Simulation summary

We ran DFT-PBEsol on chalcopyrite CuGaS$_{2}$ in #122 and found that its volume per atom is 18.3 Å^3/atom. Measurements on CuGaS2 (I-42d) find a volume of 18.75 Å³/atom (diffraction).
When Cu3Au-type Ni$_{3}$In is calculated with PET-OMat-S (machine-learned potential), the volume per atom is 13.0 Å^3/atom.